* PbCaSb4O12 [P-31m, no. 162]: LDA (VWN) calculated minimum direct band gap 2.810 eV
* GeSi2O6 [C2], +1% uniaxial strain along [001]: HSE06@PBE calculated minimum direct band gap 6.648 eV
* BST50 [P4mm, no. 99], -1.5% equibiaxial strain in (001): rSCAN calculated minimum direct band gap 2.797 eV [experimental value: BaSrTi2O6 (alloy, Pm-3m): smallest direct gap 3.96 eV (film, optical transmittance)]
* WZ aluminum arsenide, -1.2% strain applied along the [11-20] axis: GW (G₀W₀@PBE) calculated minimum direct band gap 2.446 eV [experimental value: unstrained AlAs (F-43m): smallest direct gap 3.0 eV (298 K)]
* 1T-tin diselenide: PBEsol calculated minimum direct band gap 0.725 eV [experimental value: smallest direct gap 1.62 eV (CdI2 type, single crystal, 300 K, forbidden direct transitions, optical absorption edge)]
* MgY2O4 [I4/mmm, no. 139]: LDA calculated minimum direct band gap 3.082 eV
* ordered Sn0.5Si0.5O2 [P21/c, no. 14], -2.4% equibiaxial strain in (001): PBEsol calculated minimum direct band gap 2.351 eV
* hafnium germanate [P-4m2, no. 115], lattice fixed to that of HfSnO4: HSE06@PBE calculated minimum direct band gap 1.451 eV
* 6H-Ba4Ta2O9 [P63/m, no. 176]: HSEsol calculated minimum direct band gap 5.641 eV
* hafnium silicate [Cmmm, no. 65]: GW (G₀W₀@PBE) calculated minimum direct band gap 3.860 eV
* Ga5AlP6 [Cm]: HSE06@PBE calculated minimum direct band gap 2.240 eV
* zinc-blende InAs [F-43m], -1.5% biaxial strain in the (001) plane: HSE06 calculated minimum direct band gap 0.456 eV [experimental value: unstrained InAs (cubic, F-43m): band gap 0.36 eV (300 K)]
* In3TeSeS [Cm, no. 8], under an applied pressure of 3 GPa: LDA calculated minimum direct band gap 0.232 eV
* ZnCd5Te6 [P31m, no. 157]: HSE06@PBE calculated minimum direct band gap 1.459 eV
* BiInBr6, isolated sheet, both in-plane lattice constants changed by +1.2%: PBEsol calculated minimum direct band gap 3.019 eV
* GeBiSbSe4, sheet: LDA (remark: doubtful: the gap is so narrow that the bands may be crossed or inverted) calculated minimum direct band gap 0.468 eV
* ordered Sb2Se0.5Te2.5 [P1, no. 1], +2% equibiaxial strain in (100): rev-vdW-DF2 calculated minimum direct band gap 0.180 eV
* MoSeTe [P-6m2, no. 187], +0.75% strain applied along the [1-100] axis: HSE06 calculated minimum direct band gap 1.027 eV
* aluminum antimonide: GW (G₀W₀@LDA) calculated minimum direct band gap 2.002 eV [experimental value: smallest direct gap 2.2 eV (zincblende, 300 K)]
* tetragonal barium titanate [P4mm, no. 99], -4.5% strain applied along the [001] axis: B3LYP calculated minimum direct band gap 3.816 eV [experimental value: unstrained BaTiO3 (P4mm): smallest direct gap 3.05 eV (298 K, optical absorption)]
* ordered Ga0.2Al0.8Sb [Imm2, no. 44], -2.25% equibiaxial strain in (010): HSE06@PBE calculated minimum direct band gap 1.435 eV [experimental value: Ga0.2Al0.8Sb (alloy, F-43m): band gap 1.49 eV (300 K, cast ingot, p-type 8.6e17 to 2.8e18 cm-3, optical)]
* cubic HfO2 [Fm-3m]: HSE03 calculated minimum direct band gap 5.126 eV [experimental value: HfO2 (monoclinic, P21/c): smallest direct gap 5.61 eV (powder, 300 K, diffuse reflectance)]
* Rb6OBr4 [R-3c, no. 167]: LDA calculated minimum direct band gap 1.327 eV
* WMoO4 [P-6m2]: HSE06@PBE calculated minimum direct band gap 2.053 eV